Simulation summary

Q: What does PBE+D3(BJ) give for the (100) surface of Cd3SeTe2 (I-4m2) (4.5 Å film)?
A: The ionization potential (IP) is 5.3 eV.

Q: What does r²SCAN give for the (110) surface of chalcopyrite CuInS2 (I-42d) (7.8 Å film)?
A: The ionization potential (IP) is 5.2 eV.
Experimentally, CuInS2 (I-42d) has an ionisation energy of 5.05 eV.

Q: What does GGA-PBEsol give for a (110)-oriented surface of CaHF (calcium fluoride hydride) (F-43m) (11.6 Å slab)?
A: The ionization potential (IP) is 4.9 eV.

Task: estimate the GGA-PBE result for the ordered Cd₀.₆Zn₀.₄S₀.₆Se₀.₄ (11-20) surface (R3m) (4.1 Å slab).
Answer: ionization potential (IP) 5.9 eV

Task: estimate the GGA-PBEsol result for the SnSi₅ (11-20) surface (P3m1) (d_slab = 4.0 Å, hydrogen termination).
Answer: ionization potential (IP) 5.0 eV

Task: estimate the LDA result for the ordered CdS₀.₅Te₀.₅ (11-20) surface (P3m1) (6.5 Å slab).
Answer: ionization potential (IP) 5.8 eV

Q: What does PW91 give for the alpha-NaFeO2-type SrHfN₂ (11-20) surface (R-3m) (9.9 Å slab)?
A: The ionization potential (IP) is 2.6 eV.

Q: What does PBE+D3(BJ) give for the ordered AlP₀.₂As₀.₆Sb₀.₂ (11-20) surface (R3m) (6.1 Å slab)?
A: The ionization potential (IP) is 5.1 eV.

Task: estimate the PW91 result for the ordered MgS₀.₅Se₀.₅ (11-20) surface (P3m1) (12.5 Å slab).
Answer: ionization potential (IP) 6.4 eV

Task: estimate the r²SCAN+D4 result for the anti-CdCl2-type dicesium oxide (11-20) surface (R-3m) (4.1 Å slab).
Answer: ionization potential (IP) 1.9 eV

Q: What does HSE06+D3(BJ) give for the wurtzite cadmium(II) selenide (10-10) surface (7.6 Å slab)?
A: The ionization potential (IP) is 6.3 eV.
Experiment gives CdSe (P63mc) an ionisation energy of 6.62 eV (photoemission).

Q: What does GGA-PBEsol give for the TiCoBi (110) surface (F-43m) (10.5 Å slab)?
A: The ionization potential (IP) is 4.2 eV.

Q: What does GGA-PBEsol give for the (10-10) surface of wurtzite AlP (P63mc) (10.1 Å film)?
A: The ionization potential (IP) is 5.6 eV.

Q: What does r²SCAN give for the GaAl₂P₃ (010) surface (Imm2) (11.6 Å slab)?
A: The ionization potential (IP) is 5.8 eV.

Q: What does r²SCAN give for a sheet of Mo2S2SeTe (remark: doubtful)?
A: The ionization potential (IP) is 4.9 eV.

Q: What does HSE give for a sheet of SiSSe (remark: doubtful)?
A: The ionization potential (IP) is 6.5 eV.

Q: What does r²SCAN give for a (110) film of InBi (indium monobismuthide) (thickness ~10 Å, As replacing the outermost Bi atoms)?
A: The ionization potential (IP) is 4.8 eV.

Q: What does GGA-PBE give for the ordered Mg₀.₅Cd₀.₂₅Zn₀.₂₅O (110) surface (P4mm) (6.6 Å slab)?
A: The ionization potential (IP) is 4.7 eV.

Task: estimate the r²SCAN+D3(BJ) result for a sheet of rhombohedral Bi2Se3 (R-3m) (1 layer).
Answer: ionization potential (IP) 6.2 eV

Q: What does r²SCAN give for the RbKS₃ (100) surface (Cmc2₁) (7.4 Å slab)?
A: The ionization potential (IP) is 4.7 eV.

Q: What does GGA-PBEsol give for a (010)-oriented surface of SnS (stannous sulfide) (Pnma) (4.0 Å slab)?
A: The ionization potential (IP) is 5.2 eV.
As measured, SnS (Pnma) has an ionisation energy of 4.71 eV (single crystal, 300 K, XPS).

Q: What does HSE06@PBE give for the MgSnSTe (11-20) surface (R3m) (18.3 Å slab)?
A: The ionization potential (IP) is 4.3 eV.

Q: What does PBE+D3(BJ) give for a sheet of AlCl₃ (aluminium trichloride) (C2/m) (1L nanosheet)?
A: The ionization potential (IP) is 7.9 eV.

Q: What does GGA-PBE give for the (11-20) surface of GaAlSb2 (R3m) (10.9 Å film)?
A: The ionization potential (IP) is 4.5 eV.

Q: What does PBE+D3(BJ) give for a sheet of WSSe (P-3m1) (1L nanosheet) (remark: doubtful)?
A: The ionization potential (IP) is 5.0 eV.

Task: estimate the optB88-vdW result for a sheet of GeBiSbTe₄ (R3m) (1L nanosheet) (remark: doubtful).
Answer: ionization potential (IP) 5.4 eV

Q: What does LAK give for the (11-20) surface of GaAlAsSb (P3m1) (4.2 Å film)?
A: The ionization potential (IP) is 5.5 eV.

Q: What does HSE06@PBE give for the (10-10) surface of BaSr2O3 (P-3m1) (6.4 Å film)?
A: The ionization potential (IP) is 2.6 eV.

Q: What does GGA-PBEsol give for the ordered Cd₀.₅Zn₀.₅S (11-20) surface (P3m1) (5.9 Å slab)?
A: The ionization potential (IP) is 6.1 eV.

Task: estimate the HSE06@PBE result for the (010) surface of TlGaAlP3 (Imm2) (4.0 Å film).
Answer: ionization potential (IP) 5.7 eV

Task: estimate the LDA result for the GaAl₂As₃ (11-20) surface (P3m1) (6.0 Å slab).
Answer: ionization potential (IP) 5.5 eV

Q: What does GGA-PBEsol give for the ordered Cd₀.₂Zn₀.₈Se (100) surface (I-4m2) (6.1 Å slab)?
A: The ionization potential (IP) is 5.5 eV.